Calculated properties

Task: estimate the r2SCAN+U result for Na$_{4}$FeO$_{4}$ (P$\bar{1}$).
Answer: V/N 13 Å3/atom
Measurements on Na4FeO4 (P-1) find a volume of 13.48 Å³/atom (diffraction).

Q: What does HSE06+D3 give for arsenopyrite-type RuAsS?
A: The V/N is 15 Å3/atom.

Q: What does r²SCAN give for Sr5V3O12F (P63/m)?
A: The V/N is 15 Å3/atom.

Q: What does r²SCAN give for Ta4C2N (R-3m)?
A: The V/N is 12 Å3/atom.

Q: What does r²SCAN give for Cu3Au-type Pd$_{3}$Sn?
A: The V/N is 16 Å3/atom.
When it is measured, the volume is 15.71 Å³/atom (diffraction).

Q: What does r²SCAN give for Zr$_{3}$As (P4$_{2}$/n)?
A: The V/N is 21 Å3/atom.

Q: What does r²SCAN give for BaPdPtSb$_{2}$ (P4/nmm)?
A: The V/N is 24 Å3/atom.

Task: estimate the r²SCAN result for Ti$_{3}$ZnN (P4/mbm).
Answer: V/N 14 Å3/atom

Task: estimate the r²SCAN result for Fe8Co2Si (C2/m).
Answer: V/N 11 Å3/atom

Q: What does r²SCAN give for YCo$_{2}$GaC (Cmcm)?
A: The V/N is 14 Å3/atom.

Q: What does r²SCAN give for Sc$_{3}$Cu$_{2}$Ga (P$\bar{3}$m1)?
A: The V/N is 18 Å3/atom.

Q: What does r²SCAN give for Ta$_{3}$Co$_{5}$B$_{2}$ (P4/mbm)?
A: The V/N is 12 Å3/atom.

Task: estimate the r²SCAN result for Tc$_{3}$Co$_{4}$Ge (I4/mmm).
Answer: V/N 13 Å3/atom

Q: What does HSEsol give for GaPSe$_{2}$S$_{2}$ (P222)?
A: The V/N is 29 Å3/atom.

Task: estimate the r2SCAN+rVV10 result for Sc$_{4}$Bi$_{3}$Te (Pmm2).
Answer: V/N 27 Å3/atom

Task: estimate the r²SCAN result for Zr2Se (Pnnm).
Answer: V/N 20 Å3/atom
In the lab, it shows a volume of 19.91 Å³/atom (diffraction).

Q: What does r2SCAN+rVV10 give for Li$_{2}$CaGeO$_{4}$ (I$\bar{4}$2m)?
A: The V/N is 11 Å3/atom.
Experimentally, it has a volume of 10.89 Å³/atom (diffraction).

Q: What does r²SCAN give for Sc8C2N3 (C2/m)?
A: The V/N is 15 Å3/atom.

Q: What does r²SCAN give for Ag$_{2}$MgSnS$_{4}$ (P$\bar{4}$2m)?
A: The V/N is 24 Å3/atom.

Task: estimate the HSE result for NaSn$_{3}$SbTe$_{5}$ (R3m).
Answer: V/N 32 Å3/atom

Task: estimate the r²SCAN result for TbPdAs (Pnma).
Answer: V/N 19 Å3/atom

Q: What does r2SCAN+rVV10 give for AgCuSe$_{2}$ (P2$_{1}$/c)?
A: The V/N is 20 Å3/atom.

Task: estimate the r²SCAN result for HfTa3Ga2 (P-6m2).
Answer: V/N 17 Å3/atom

Q: What does r²SCAN give for Fe$_{2}$AlB$_{2}$ MAB phase?
A: The V/N is 9 Å3/atom.
As measured, it has a volume of 9.28 Å³/atom (diffraction).